{"compound": "hcp cobalt", "space_group": "P6_3/mmc", "system": "+0.8% equibiaxial strain in (0001)", "method": "DFT (PBEsol)", "atomic volume [Å³ per atom]": 10, "experiment": "unstrained Co (P63/mmc): volume 11.08 Å³/atom (diffraction)"}
{"compound": "GaAlSe3", "space_group": "Cm", "method": "MACE-MPA-0 (machine-learned potential)", "atomic volume [Å³ per atom]": 23}
{"compound": "HfGe", "space_group": "Fm-3m", "method": "DFT (PBE)", "atomic volume [Å³ per atom]": 20}
{"compound": "GeScSbSe2Te2", "space_group": "I-4m2", "system": "+2.4% uniaxial strain along [001]", "method": "SevenNet-0 (machine-learned potential)", "atomic volume [Å³ per atom]": 29}
{"compound": "NiPt", "space_group": "P-6m2", "system": "[0001] axis strained uniaxially by +3.6%", "method": "MEAM (force field)", "atomic volume [Å³ per atom]": 13}
{"compound": "W2Mo", "space_group": "Fmmm", "system": "-0.75% uniaxial strain along [010]", "method": "EAM (force field)", "atomic volume [Å³ per atom]": 16}
{"compound": "Ti3WC4", "space_group": "Pm-3m", "method": "DFT (PBEsol)", "atomic volume [Å³ per atom]": 10}
{"compound": "Ga6P2As3Sb", "space_group": "P3m1", "method": "PET-OMat-S (machine-learned potential)", "atomic volume [Å³ per atom]": 20}
{"compound": "rhombohedral GeSe", "space_group": "R3m", "system": "+2% biaxial strain in the (0001) plane", "method": "DFT (PBEsol)", "atomic volume [Å³ per atom]": 22, "experiment": "unstrained GeSe (Pnma): volume 22.57 Å³/atom (diffraction)"}
{"compound": "CsBrF", "space_group": "I4/mmm", "system": "+1.5% equibiaxial strain in (001)", "method": "PET-OMAD-S (machine-learned potential)", "atomic volume [Å³ per atom]": 31}
{"compound": "MgIn", "space_group": "P4/mmm", "system": "-2% biaxial strain in the (110) plane", "method": "revTPSS", "atomic volume [Å³ per atom]": 22, "experiment": "unstrained MgIn (P4/mmm): volume 23.03 Å³/atom (diffraction)"}
{"compound": "CoAgBi4", "space_group": "P2_1/c", "method": "vdW-DF-cx", "atomic volume [Å³ per atom]": 26}
{"compound": "potassium", "space_group": "Im-3m", "method": "DFT (PBE)", "atomic volume [Å³ per atom]": 74, "experiment": "volume 72.23 Å³/atom (78 K, diffraction)"}
{"compound": "gallium phosphide", "space_group": "R-3m", "system": "-0.5% equibiaxial strain in (11-20)", "method": "r2SCAN meta-GGA", "atomic volume [Å³ per atom]": 20, "experiment": "unstrained GaP (F-43m): volume 20.24 Å³/atom (diffraction)"}
{"compound": "lead hafnate", "space_group": "Pnma", "method": "SevenNet-0 (machine-learned potential)", "atomic volume [Å³ per atom]": 14, "experiment": "PbHfO3 (Pbam): volume 14.12 Å³/atom (diffraction)"}
{"compound": "1T-PdSe2", "space_group": "P-3m1", "system": "at 3 GPa", "method": "optB88-vdW", "atomic volume [Å³ per atom]": 20, "experiment": "PdSe2 (Pbca) at ambient pressure: volume 21.20 Å³/atom (diffraction)"}
{"compound": "MnVSb2", "space_group": "P-3m1", "method": "DFT (PBE)", "atomic volume [Å³ per atom]": 20}
{"compound": "iron selenide", "space_group": "Cmme", "system": "+2.4% equibiaxial strain in (001)", "method": "rev-vdW-DF2", "atomic volume [Å³ per atom]": 19, "experiment": "unstrained FeSe (P4/nmm): volume 19.65 Å³/atom (293 K, diffraction)"}
{"compound": "Sn6S5Se", "space_group": "Amm2", "method": "rev-vdW-DF2", "atomic volume [Å³ per atom]": 25}
{"compound": "rutile SnO2", "space_group": "P42/mnm", "system": "-1.5% uniaxial strain along [001]", "method": "MACE-MPA-0 (machine-learned potential)", "atomic volume [Å³ per atom]": 12, "experiment": "unstrained SnO2 (P42/mnm): volume 11.92 Å³/atom (diffraction)"}
{"compound": "RhAgCu", "space_group": "P3m1", "method": "PET-OMat-S (machine-learned potential)", "atomic volume [Å³ per atom]": 15}
{"compound": "hexagonal tungsten carbide", "system": "external pressure of 4 GPa", "method": "PET-MAD-S 1.6 (machine-learned potential)", "atomic volume [Å³ per atom]": 10, "experiment": "WC (P-6m2) at ambient pressure: volume 10.38 Å³/atom (diffraction)"}
{"compound": "Heusler VFe2Sn", "method": "SevenNet-0 (machine-learned potential)", "remark": "not the ground state", "atomic volume [Å³ per atom]": 13, "experiment": "volume 13.23 Å³/atom (diffraction)"}
{"compound": "Hf2WMo3N6", "space_group": "P3m1", "system": "[0001] axis strained uniaxially by -1.6%", "method": "DFT (PBEsol)", "atomic volume [Å³ per atom]": 10}
{"compound": "La3In4Cl", "space_group": "I4/mcm", "method": "PET-OMat-S (machine-learned potential)", "atomic volume [Å³ per atom]": 29}
{"compound": "Nb2TiVO8", "space_group": "Cm", "method": "CHGNet 0.3.0 (machine-learned potential)", "atomic volume [Å³ per atom]": 13}
{"compound": "MgCdGa4O8", "space_group": "F-43m", "system": "-2% equibiaxial strain in (001)", "method": "GFN1-xTB (tight binding)", "atomic volume [Å³ per atom]": 11}
{"compound": "W2Mo3", "space_group": "C2/m", "method": "SevenNet-0 (machine-learned potential)", "atomic volume [Å³ per atom]": 16}
{"compound": "CoNi2Cu", "space_group": "P3m1", "method": "DFT (PBEsol)", "atomic volume [Å³ per atom]": 11}
{"compound": "gallium antimonide", "space_group": "I-4m2", "method": "DFT-LDA", "atomic volume [Å³ per atom]": 22}
{"compound": "LiAlTi2O6", "space_group": "Pmm2", "method": "DFT (PBE)", "atomic volume [Å³ per atom]": 13}
{"compound": "Ba2SrTi3O9", "space_group": "Cmmm", "system": "[001] axis strained uniaxially by -1.5%", "method": "DFT (PBE)", "atomic volume [Å³ per atom]": 13}